Calculated properties

formula & space group & system & theory & remark & result & experiment \\
\hline
AlY$_2$Si$_2$ & Immm, #71 & - & MACE-MPA-0 (machine-learned potential) & - & average volume per atom 20.4 A^3/atom & volume = 20.17 Å³/atom (diffraction) \\
GeSi5N8 & Pm & - & HSE06@PBE & - & calculated largest gap near E$_F$ 5.602 eV; calculated occupied-unoccupied gap 5.602 eV & - \\
CdSiN$_2$(11-20) slab & R3m, #160 & 7.8 Å film & PBEsol & - & VBM depth below vacuum 5.20 eV & - \\
PbAu$_2$Ca$_2$ & P4/mbm, #127 & - & PBE & - & DOS near E$_F$ (about ±0.2 eV) 0.390 states/eV per atom & - \\
SnPbS$_2$(100) slab & C2/m, #12 & 8.2 Å film & PBEsol & - & electron affinity 3.52 eV & - \\
hexagonal TaSi$_2$(0001) slab & - & 8.7 Å film & PET-OMAD-S (machine-learned potential) & - & specific surface energy 2.26 J/m² & - \\
NiPdGe & Pmn2$_1$, #31 & - & PBEsol & - & cell length a 3.918 angstrom; unit-cell parameter b 5.413 angstrom; c 7.439 angstrom & - \\
vulcanite CuTe & Pmmn & sheet, 2 layers & rVV10 & - & calculated electronic band gap 0.00 eV & - \\
L12 Pd$_3$La & - & - & PBE & - & average v$_F$ 7.382 10⁵ m/s & - \\
TaVC2 & P4/mmm & (110) surface, 6.5 Å film & revPBE+SOC & - & E$_{vac}$ − E$_F$ 3.54 eV & - \\
Cd$_3$Sb$_2$P$_4$ & P-43m, #215 & - & PBE & - & ρ 4.801 g/cm3; mean nearest-neighbor separation 2.704 angstrom; cell length a 6.246 angstrom; average distance from Cd to its 4 nearest neighbors 2.705 angstrom & - \\
YLuCl6 & C2 & sheet, 4 layers & HSE06@PBE & - & electron affinity 2.83 eV & - \\
tetragonal scheelite VBiO$_4$(001) slab & - & 8.7 Å film & LDA & - & electron affinity 5.61 eV & - \\
arsenopyrite FeAsS(100) slab & - & 5.2 Å film & PBEsol & doubtful & E$_{vac}$ − E$_F$ 4.62 eV & - \\
AgScP$_2$S$_6$ & P-31c, #163 & Hf substitutional on Sc (HfSc), 1 in 4 & PBEsol & doubtful & net μ$_{spin}$ per cell 0.105 μB; maximum spin magnetic moment on a single atom 0.057 μB & - \\
CuCdSe$_2$ & R3m, #160 & - & PBEsol & - & average volume per atom 23.4 A^3/atom & - \\
AlCo(001) slab & C2/m, #12 & 15.5 Å film & PBEsol & doubtful & DOS near E$_F$ (about ±0.2 eV) 0.834 states/eV per atom; spin polarization around the Fermi energy -21.00 % & - \\
ordered GaTe$_{0.375}$Se$_{0.125}$S$_{0.5}$ & - & free-standing 2D crystal & GLLB-SC & - & m$_e$* 0.24 mₑ & - \\
ZrSe3 & P21/m & sheet, 1 layer & LDA & - & VBM depth below vacuum 5.54 eV & - \\
Hf$_2$Rb$_2$O$_5$ & P4/mmm, #123 & Sr substitutional on Rb (SrRb) (20-fold site), 1 in 8 & PBE & doubtful & net μ$_{spin}$ per cell 0.184 μB; maximum spin magnetic moment on a single atom 0.008 μB & - \\
alpha-Fe(001) slab & - & 14.2 Å film & LDA & - & magnetic moment per atom 2.41 μB per atom & - \\
ordered Ge$_{0.75}$Si$_{0.25}$O$_2$ & R-3, #148 & Ga substitutional on Ge (GaGe), 1 in 6 & HSE06+D3(BJ) & doubtful: the moment doesn't fit the electron count, so bands are partly filled on this k-mesh & calculated largest gap near E$_F$ 3.415 eV; calculated occupied-unoccupied gap 0.000 eV; net μ$_{spin}$ per cell 0.501 μB; maximum spin magnetic moment on a single atom 0.047 μB & - \\
Al$_2$Zn$_3$S$_6$ & R3, #146 & - & PET-OMat-S (machine-learned potential) & - & formation energy per atom -0.93 eV atom⁻¹ & - \\
PtIrSi$_2$(100) slab & Pmn2$_1$, #31 & 7.1 Å film & r2SCAN+rVV10 & doubtful: it includes the strain energy of another functional's geometry & specific surface energy 2.39 J/m² & - \\
BaSr2Co3O6 & C2 & - & LDA & - & average distance from Ba to its 14 nearest neighbors 2.978 angstrom; average distance from Sr to its 14 nearest neighbors 2.928 angstrom & - \\
ordered Mg$_{0.2}$Zn$_{0.8}$O & Cm, #8 & neutral vacancy on the O sublattice (VO) (site 2 of 5), 30-atom cell, from the pure elements & PBE & - & defect formation energy 4.65 eV & - \\
ordered In$_{0.25}$Ga$_{0.75}$AlO$_3$ & R3, #146 & - & HSE06@PBE & - & calculated electronic band gap 5.19 eV & - \\
Ta2WMoC4 & Amm2 & - & revTPSS & - & DOS near E$_F$ (about ±0.4 eV) 0.534 states/eV per atom & - \\
PdPtSi & P-62m, #189 & - & PBEsol & - & DOS near E$_F$ (about ±0.4 eV) 0.184 states/eV per atom & - \\
CuCo(10-10) slab & P-3m1, #164 & 6.5 Å film & RPBE & - & E$_{vac}$ − E$_F$ 4.42 eV & - \\
guanajuatite (Bi$_2$Se$_3$) & - & - & PBE+D3(BJ) & - & calculated electronic band gap 0.95 eV & Bi2Se3 (rhombohedral, R-3m): band gap = 0.3 eV (single crystal) \\
rock-salt CaS & Fm-3m & (001) surface, 5.6 Å film & PBE & - & electron affinity 2.20 eV & - \\